Computed values

Crystal; Space group; Case; Theory; Remark; Result; expt.
trigonal SrPbSO6; P312, No. 149; -; DFT-PBEsol; -; volume per atom 13.4 A^3/atom; -
trigonal SrYZn2Si2; P-3m1, No. 164; -; optB88-vdW; -; average DOS within approximately ±0.2 eV of the Fermi level 0.459 states/eV per atom; -
rhombohedral GaAlSe3; R3c, No. 161; -; DFT-PBEsol; -; E_form -0.61 eV atom⁻¹; -
CaLaPt4; F-43m; -; r2SCAN+SOC; -; volume per atom 19.3 A^3/atom; -
silicon-III; -; ε_biax = -0.5% in the (111) plane; DFT-HSE06; -; calculated electronic band gap 0.00 eV; unstrained Si (Ia-3): band gap 0.03 eV (far-infrared transmission)
orthorhombic K2CuAuO4; Amm2, No. 38; -; PBEsol+U; -; me* 1.31 m₀; -
cubic Li3Ga; Fm-3m, No. 225; ε_biax = -1.2% in the (110) plane; DFT-r2SCAN; -; volume per atom 15.6 A^3/atom; -
tetragonal Sr2CrO2Cl2; I4/mmm, No. 139; -; r2SCAN-L; "not the ground state; doubtful: it includes the strain energy of another functional's geometry"; E_form -2.54 eV atom⁻¹; -
ScHfZnSn; P4mm; -; DFT-PBEsol; without LO-TO splitting; top zone-centre optical mode 203 cm-1; -
monoclinic TiSn3Se8; P2/m, No. 10; +3.6% strain along the [100] axis, no transverse cell relaxation; HSE06+D3(BJ); -; "average DOS within approximately ±0.4 eV of the Fermi level 0.122 states/eV per atom; ΔE vs. the undeformed cell 10.74 meV/atom; stress along the uniaxial loading direction (positive for tension) 3.865 GPa"; -
Pt2Pd2Zn; C2/m; -; DFT-r2SCAN; -; "unit-cell edge length a 4.751 Å; b lattice parameter 13.78 Å; lattice parameter c 2.777 Å; density ρ 15.05 g cm⁻³; avg. NN distance rNN 2.709 Å; average distance from Zn to its 12 nearest neighbors 2.737 Å"; -
CaMgLa2; Pmm2; -; WC; -; "average DOS within approximately ±0.2 eV of the Fermi level 1.304 states/eV per atom; mean Fermi velocity ⟨vF⟩ 2.812 10⁵ m/s"; -
trigonal ordered Hg0.5Zn0.5S0.5Se0.5; P3m1, No. 156; ε_biax = +2% in the (0001) plane; optPBE-vdW; -; "ΔE vs. the undeformed cell 4.744 meV/atom; ⟨σ∥⟩ (tension positive) 1.519 GPa"; -
tetragonal Nb3MoRu2; P4/mmm, No. 123; -; DFT-r2SCAN; -; volume per atom 16.1 A^3/atom; -
Al2BPAs2; P3m1; +0.5% biaxial strain in the (0001) plane; DFT-PBEsol; -; volume per atom 19.1 A^3/atom; -
tetragonal ordered Cd0.5Hg0.5Se; P-4m2, No. 115; -; Stillinger-Weber (force field); -; volume per atom 27.9 A^3/atom; -
rhombohedral nickel carbide; -; +2% strain applied along the [11-20] axis; DFT-HSE06; -; minimum optical phonon frequency ω_min at the Γ point (imaginary modes negative) 130.9 cm-1; -
cubic Ba2CrTeO6; Fm-3m, No. 225; -; DFT (LDA); doubtful: it includes the strain energy of another functional's geometry; E_form -2.40 eV atom⁻¹; -
tetragonal NbRhPtPd; I-4m2, No. 119; -; r2SCAN+SOC; -; "average DOS within approximately ±0.2 eV of the Fermi level 0.622 states/eV per atom; mean Fermi velocity ⟨vF⟩ 3.692 10⁵ m/s"; -
monoclinic La3LuN2Se2F2; Cm, No. 8; -; r2SCAN+SOC; -; volume per atom 21.3 A^3/atom; -
rhombohedral ordered Sn0.125Si0.875; R3, No. 146; ε_biax = +1.5% in the (0001) plane; DFT-r2SCAN; -; volume per atom 20.1 A^3/atom; -
orthorhombic Na2GeCl4; Cmmm, No. 65; -; DFT-PBEsol; -; K0 17 GPa; -
tetragonal Cu4S3O; I-42m, No. 121; at 7.5 GPa; PET-MAD-S 1.6 (machine-learned potential); without LO-TO splitting; top zone-centre optical mode 450 cm-1; -
tetragonal Pb4CdS3Se2; I4mm, No. 107; -; DFT-r2SCAN; -; reciprocal of the direction-averaged inverse hole effective mass 0.249 m₀; -